Calculated properties

L10-ordered IrMn was studied in DFT (r2SCAN), where its volume equals 13.7 Å³/atom. Experimentally, IrMn (P4/mmm) has a volume of 13.53 Å³/atom (diffraction).
Within revTPSS, C15 TaCo2 in Fd-3m is found to have a volume of 12.3 Å³/atom. When it is measured, the volume is 12.59 Å³/atom (diffraction).
Within PBEsol+DMFT, TiRh₃ in P6₃/mmc is found to have a largest lasting moment of a d shell in the paramagnet of 0.090 μB, a largest instantaneous moment of a d shell of 1.554 μB and a mass enhancement of the quasiparticles of 1.151.
AgAl₂S₃I in Cm was studied in mTASK (remark: doubtful), where its hole mass (harmonic mean over directions) equals 1.232 m_e.
Within DFT (PBEsol), LiCuInAlTe4 in I-4 is found to have an energy of formation of -0.43 eV/atom.
Within r2SCAN+D3(BJ), Al₂Sn₂Si₂O₁₁ in P1̄ is found to have a volume of 14.0 Å³/atom.
CuBrCl in P2₁/m was studied in HSE06+D3(BJ) (remark: doubtful), where its shear modulus (Hill average) equals 12.04 GPa, its Young's modulus (Hill average) equals 30.50 GPa, its largest spin moment on one atom equals 0.599 μB and its Poisson's ratio (Hill average) equals 0.267.
Within DFT (r2SCAN), NbV₂Mn₃Al₆ in Imm2 is found to have a highest zone-centre vibration of the computed cell of 449.9 cm⁻¹ and an energy of mixing from VMnAl2 and NbMnAl2 in the F-43m structure of 5.121 meV/atom.
Within DFT (r2SCAN), loellingite FeAs₂ (at 8 GPa) is found to have a longest distance from Fe to its first shell of neighbours of 2.329 Å and a change in volume of -4.661 %.
Within DFT (r2SCAN), ordered Sn₀.₅Ge₀.₅O₂ in I4̄m2 (-2.4% (001) biaxial strain) is found to have a volume of 11.8 Å³/atom.
Within DFT (r2SCAN), ordered In₀.₈Al₀.₂N in Imm2 (+2.4% uniaxial deformation along [010]) (remark: without LO-TO splitting) is found to have a top optical phonon of 667 cm-1.
Within r2SCAN+rVV10, HfZrNbTe₆ in P3m1 (-1.6% (0001) biaxial strain) is found to have a volume of 28.8 Å³/atom.
wurtzite AlN in P6₃mc (-1.5% (112̄0) biaxial strain) was studied in DFT (r2SCAN), where its strain normal to the (11-20) plane equals 0.983 %.
Within MS2, Al₂RuPd in Fm3̄m (lattice fixed to that of Hf₂RuPd) (remark: doubtful) is found to have a mean Fermi velocity of 3.963 10⁵ m/s.
ordered In₀.₅Al₀.₂₅Ga₀.₂₅As₀.₅Sb₀.₅ in Pm was studied in QSGW, where its calculated smallest direct gap equals 0.775 eV.
Within vdW-DF-cx, PtPdSe₄ in C2/m (+0.75% (100) biaxial strain) is found to have a density of states within about 0.2 eV of the Fermi level of 0.359 states/eV per atom.
Nb₂TiSiC₄ in P3m1 was studied in hybrid DFT (HSE06) (remark: without LO-TO splitting), where its top optical phonon equals 734 cm-1.
ordered Sn₀.₁Ge₀.₂Si₀.₇ in R3m was studied in HISS+SOC, where its calculated smallest direct gap equals 1.042 eV.
Within DFT (PBEsol), In₂S₂Se in I4₁md (remark: doubtful) is found to have a hole mass (harmonic mean over directions) of 0.726 m_e.
CsTlTiF₆ in P312 was studied in PET-MAD-S 1.6 (machine-learned potential), where its elastic constant C44 equals 8.36 GPa, its Poisson's ratio (Hill average) equals 0.340, its longitudinal speed of sound in a polycrystal equals 2.514 km/s, its transverse speed of sound in a polycrystal equals 1.236 km/s and its elastic Debye temperature equals 146.9 K.
Within mBEEF, ordered YScSe₁.₅S₀.₅ in Pm is found to have a density of states within about 0.2 eV of the Fermi level of 0.220 states/eV per atom.
Within PET-OMat-S (machine-learned potential), BaAuP in I4₁md is found to have a volume of 26.2 Å³/atom.
Within hybrid DFT (HSE06), Nb₈Tl in Fmmm is found to have an energy of formation of 0.08 eV/atom.
KRb2BP2 in I4/mmm was studied in PET-OMat-S (machine-learned potential), where its energy of formation equals -0.26 eV/atom.